Task: estimate the hybrid DFT (HSE06) result for shandite-type Co3S2Sn2 (+1% equibiaxial strain in (0001)).
Answer: magnetic moment 0.14 μB/atom
Experimentally, unstrained Co3S2Sn2 (R-3m) has a saturation moment per atom of 0.1412 μB (single crystal, 50 K, saturation magnetisation from M-H loop).

Task: estimate the DFT (r2SCAN) result for Au2BiCl (#160).
Answer: formation energy 0.05 eV/atom

Task: estimate the DFT-PBEsol result for FeGeSi (Cmmm) (-2% biaxial strain in the (001) plane) (remark: doubtful).
Answer: energy relative to the unstrained cell 13.19 meV/atom

Task: estimate the PBE+D3(BJ) result for In3PSb2 (#119) (remark: without LO-TO splitting).
Answer: highest zone-center phonon 272 cm-1